Simulation summary

When Ba<sub>2</sub>SrFe<sub>2</sub>SnO<sub>9</sub> (P-3m1, No. 164) is calculated with DFT (PBEsol), the single-crystal elastic constant C13 is 85.03 GPa, the single-crystal elastic constant C33 is 289.0 GPa, the single-crystal elastic constant C44 is 82.57 GPa, the highest phonon frequency at q = 0 for the cell used in the calculation is 699.3 cm-1, the largest local spin magnetic moment μ<sub>spin</sub> is 3.042 μ_B and the ν<sub>H</sub> is 0.255.
When a HoTlSe<sub>2</sub>(11-20) slab (R-3m, No. 166) (4.1 Å slab) is calculated with DFT (PBEsol), the surface energy per unit area is 0.49 J/m2.
We ran PBEsol+DMFT on a VW(100) slab (Cmmm, No. 65) (4.6 Å slab) and found that its maximum long-time d-shell magnetic moment in the paramagnetic phase is 0.769 μ_B, its highest instantaneous on-site magnetic moment of the d electrons is 2.096 μ_B and its effective mass enhancement is 1.329.
We ran HSEsol on an indium substitutional on iron in cubic strontium ferrate(IV) (1-in-7 replacement) and found that its electronic DOS in a window of about ±0.4 eV centered on the Fermi energy is 0.062 states/eV per atom, its spin polarisation of the electronic states near the Fermi level is 88.64 %, its net spin magnetic moment per cell is 23 μ_B and its largest local spin magnetic moment μ<sub>spin</sub> is 3.343 μ_B.
We ran HSEsol on Y<sub>4</sub>Ga<sub>2</sub>Sn<sub>3</sub>Ge (Cm, No. 8) and found that its electronic DOS in a window of about ±0.4 eV centered on the Fermi energy is 0.405 states/eV per atom and its formation energy referenced to the Immm phases of Y<sub>2</sub>GaGe<sub>2</sub> and Y<sub>2</sub>GaSn<sub>2</sub> is 18.46 meV per atom.
When TiNb3Mo5 (Imm2) is calculated with DFT (PBEsol), the electronic DOS in a window of about ±0.4 eV centered on the Fermi energy is 0.796 states/eV per atom and the formation energy referenced to the I4/mmm phases of Nb<sub>4</sub>Mo<sub>5</sub> and Ti<sub>4</sub>Mo<sub>5</sub> is 2.193 meV per atom.
We ran HISS on a RhSn<sub>2</sub>(101) slab (I4/mcm, No. 140) (8.5 Å slab) and found that its theoretical energy gap is 0.00 eV. As measured, bulk RhSn2 (C16, I4/mcm) has a band gap of 0 eV (a metal, no gap).
When a Cd<sub>2</sub>Zn<sub>3</sub>SSe<sub>4</sub>(100) slab (C2, No. 5) (13.7 Å slab) is calculated with HSE06 hybrid DFT, the conduction band minimum below the vacuum level is 4.29 eV.
When the (001) surface of CdZnGe2O6 (C2/c) (10.6 Å film) is calculated with DFT (PBEsol), the conduction band minimum below the vacuum level is 5.20 eV.
We ran DFT-LDA on a neutral tin-on-tellurium antisite defect (next to 2 Re and 1 Sn) in Re<sub>3</sub>SnS<sub>4</sub>Te<sub>4</sub> (R3m, No. 160) (supercell of 24 atoms) and found that its electronic DOS in a window of about ±0.4 eV centered on the Fermi energy is 0.428 states/eV per atom.
When CdGeBr<sub>4</sub> (C2/m, No. 12) is calculated with LDA (VWN), the theoretical energy gap is 2.14 eV.
When a 2D slab of TaW<sub>2</sub>SnS<sub>8</sub> is calculated with HSE06 hybrid DFT, the electronic DOS in a window of about ±0.4 eV centered on the Fermi energy is 0.215 states/eV per atom.
When Cs<sub>2</sub>TcF<sub>6</sub> (P-3m1, No. 164) is calculated with DFT (PBEsol), the theoretical energy gap is 0.00 eV.
We ran HSE06 hybrid DFT on a Pt<sub>2</sub>Au<sub>2</sub>Cu<sub>3</sub>(010) slab (P-1, No. 2) (10.7 Å slab) (remark: doubtful: it includes the strain energy of another functional's geometry) and found that its surface energy per unit area is 1.28 J/m2.
We ran r²SCAN+rVV10 on an ordered Hf<sub>0.5</sub>Ti<sub>0.5</sub>Ni(11-20) slab (R-3m, No. 166) (8.3 Å slab) and found that its work function φ is 4.01 eV.
When a phosphorus substitutional on germanium (site 1 of 5) in Sn<sub>5</sub>Ge<sub>5</sub>Si<sub>2</sub> (P3m1, No. 156) (1-in-15 replacement) is calculated with PBEsol+D3(BJ) (remark: doubtful: it includes the strain energy of another functional's geometry), the ΔE<sub>sub</sub> is 0.26 eV.
We ran MS1 on a neutral phosphorus vacancy defect (site 1 of 6) in In<sub>3</sub>Al<sub>5</sub>P<sub>6</sub>Sb<sub>2</sub> (Cm, No. 8) (48-atom simulation cell, with respect to the elemental phases) (remark: doubtful: it includes the strain energy of another functional's geometry) and found that its ΔE<sub>f</sub> is 4.46 eV.
When a neutral Se-on-S antisite (next to 4 Cd) in Cd3Zn3S2Se4 (P3m1) (48-atom cell, from the pure elements) is calculated with SCAN+rVV10 (remark: doubtful: it includes the strain energy of another functional's geometry), the ΔE<sub>f</sub> is 0.27 eV.
We ran rVV10 on a 2D slab of ZrNbTe<sub>4</sub> (C2/m, No. 12) (number of layers: 2) and found that its work function φ is 4.82 eV.
When LaAg<sub>5</sub>F<sub>8</sub> (I-4m2, No. 119) is calculated with DFT-LDA (remark: doubtful: it includes the strain energy of another functional's geometry), the E<sub>f</sub> is -1.88 eV/atom.
We ran DFT-LDA on a nickel substitutional on iron in YFe<sub>2</sub>SiP (I4mm, No. 107) (1-in-10 replacement) and found that its electronic DOS in a window of about ±0.4 eV centered on the Fermi energy is 0.605 states/eV per atom.
When a neutral Si-on-Ge antisite in TaWGeSi3 (P4mm) (24-atom cell) is calculated with r2SCAN meta-GGA, the avg. 1NN radial relaxation around the defect (+ outward, − inward) is -0.025 angstrom and the max. displacement of host atoms is 0.034 angstrom.
When a ScZr<sub>4</sub>In(010) slab (Cmmm, No. 65) (7.1 Å slab) is calculated with mBEEF (remark: doubtful: it includes the strain energy of another functional's geometry), the surface energy per unit area is 1.88 J/m2.
We ran r2SCAN meta-GGA on the (10-10) surface of CaMgCu (P-62m) (13.0 Å film) and found that its surface energy per unit area is 0.85 J/m2.
When Na3Ca2TaO6 (Fddd) is calculated with r²SCAN+rVV10, the cell volume per atom is 12.5 Å3/atom. Experiment gives it a volume of 12.81 Å³/atom (298 K, diffraction).
We ran vdW-DF2 on a germanium substitutional on silicon in SrPdAuSi<sub>2</sub> (I-4m2, No. 119) (1-in-10 replacement) and found that its electronic DOS in a window of about ±0.4 eV centered on the Fermi energy is 0.468 states/eV per atom.
We ran vdW-DF2 on a neutral oxygen vacancy defect (next to 2 Ti) in Ba<sub>3</sub>Ti<sub>2</sub>MnO<sub>9</sub> (P-3m1, No. 164) (45-atom simulation cell, with respect to the elemental phases) (remark: doubtful: it includes the strain energy of another functional's geometry) and found that its ΔE<sub>f</sub> is 4.52 eV.
When a titanium substitutional on scandium (next to 3 Ga, 1 Ni, 4 Ru and 6 Sc) in Sc<sub>4</sub>Ru<sub>2</sub>NiGa (R-3m, No. 166) (1-in-16 replacement) is calculated with HSE06 hybrid DFT (remark: doubtful: it includes the strain energy of another functional's geometry), the ΔE<sub>sub</sub> is 0.10 eV.
When CsSnSb (P6<sub>3</sub>mc, No. 186) is calculated with HSE06 hybrid DFT, the theoretical smallest valence-to-conduction band gap at the same k-point is 0.611 eV.
When ScRhAs (Pnma, No. 62) is calculated with PET-MAD-S 1.6 (machine-learned potential), the E<sub>f</sub> is -1.25 eV/atom.
We ran DFT (PBEsol) on a trizinc diantimonide(100) slab (P-1, No. 2) (4.2 Å slab) and found that its theoretical energy gap is 0.80 eV.
We ran DFT (PBEsol) on Sc<sub>8</sub>As<sub>3</sub>PSe<sub>4</sub> (R-3m, No. 166) and found that its electronic DOS in a window of about ±0.4 eV centered on the Fermi energy is 0.399 states/eV per atom.